DFT results

| Compound | Space group | experiment | Theory | Remark | V/N [Å³ per atom] |
|---|---|---|---|---|---|
| Lu5Ge3 | P63/mcm | - | DFT (LDA) | - | 21.4 |
| tetragonal EuSe2 | I4/mcm | - | r2SCAN+D3 | - | 25.5 |
| Li2Pd3B | P4332 | volume 12.83 Å³/atom (diffraction) | PBE0 | - | 12.9 |
| orthorhombic Ag2CrO4 | - | volume 13.99 Å³/atom (diffraction) | vdW-DF-cx | - | 13.5 |
| fluorite-type AuGa2 | - | volume 18.57 Å³/atom (diffraction) | r2SCAN+D3 | - | 18.6 |
| perovskite CsCaCl3 | - | - | DFT-r2SCAN | - | 31.6 |
| FeBr2 | P-3m1 | volume 25.63 Å³/atom (293 K, diffraction) | PET-OMATPES (a learned potential that was trained on r2SCAN), at its own relaxed structure and not DFT's | - | 26.3 |
| alpha-SnSe | Pnma | SnSe (Fm-3m): volume 27.27 Å³/atom (diffraction) | optB88-vdW | - | 28.1 |
| M'-YTaO4 | P2/c | volume 12.22 Å³/atom (diffraction) | DFT-r2SCAN | - | 12.3 |
| gray As | R-3m | volume 21.53 Å³/atom (diffraction) | r2SCAN+rVV10 | - | 21.9 |
| CdI2-type MgI2 | - | volume 34.18 Å³/atom (150 K, diffraction) | revTPSS | it relaxed far from the starting structure | 43.8 |
| orthorhombic PrLuSe3 | Cmcm | volume 25.67 Å³/atom (193 K, diffraction) | SCAN | - | 26.2 |
| benitoite-type BaTiSi3O9 | - | volume 13.31 Å³/atom (diffraction) | PBEsol, at 300 K with vibrations, on the crystal relaxed again in that | - | 13.5 |
| perovskite SmCrO3 | - | SmCrO3 (Pm-3m): volume 11.50 Å³/atom (diffraction) | MS2 | - | 11.2 |
| B2 RuGa | - | volume 13.64 Å³/atom (diffraction) | revPBE+D3 | - | 13.3 |
| CdCl2 | R-3m | volume 24.94 Å³/atom (diffraction) | MS2 | - | 26.7 |
| cubic SiAs2 | - | volume 18.21 Å³/atom (diffraction) | DFT-PBEsol | - | 18.2 |
| orthorhombic GeS | Pnma | volume 20.48 Å³/atom (diffraction) | r2SCAN+D3 | D3 may have made this false | 21.6 |
| cubic CsPbCl3 | Pm-3m | volume 35.22 Å³/atom (diffraction) | DFT-r2SCAN | - | 36.5 |
| SnP2S6 | R3 | - | HSEsol | - | 23.2 |
| C14 Laves phase NbFe2 | P63/mmc | - | r2SCAN+rVV10 | - | 13.6 |
| orthorhombic CsLu7S11 | Cmce | volume 25.13 Å³/atom (293 K, diffraction) | MS2 | - | 25.0 |
| alpha-TeO2 | P41212 | volume 14.66 Å³/atom (diffraction) | optB86b-vdW | - | 14.7 |
| orthorhombic Cs2Hg3S4 | Ibam | volume 29.19 Å³/atom (293 K, diffraction) | HSE06+D3 | - | 28.2 |
| rhombohedral TlBiTe2 | R-3m | - | rev-vdW-DF2 | - | 35.2 |
| monoclinic TeCl4 | C2/c | volume 30.23 Å³/atom (diffraction) | DFT-HSE06 | it relaxed far from the starting structure | 39.3 |
| Ti5Si3 | P63/mcm | volume 15.57 Å³/atom (diffraction) | B3LYP | - | 15.6 |
| B2 YRh | Pm-3m | volume 19.77 Å³/atom (diffraction) | HSE06+D3 | - | 18.8 |
| tetragonal KAg2SbS4 | I-42m | volume 25.01 Å³/atom (diffraction) | DFT-PBE | - | 26.6 |
| hexagonal Sc5Pb3 | P63/mcm | volume 23.90 Å³/atom (diffraction) | PET-OMat (a learned potential that was trained on PBE), at its own relaxed structure and not DFT's | - | 24.6 |
| C15 NbCr2 | Fd-3m | volume 14.13 Å³/atom (diffraction) | r2SCAN-L | - | 13.9 |
| Ti3AlC2 MAX phase | - | - | BEEF-vdW | - | 12.7 |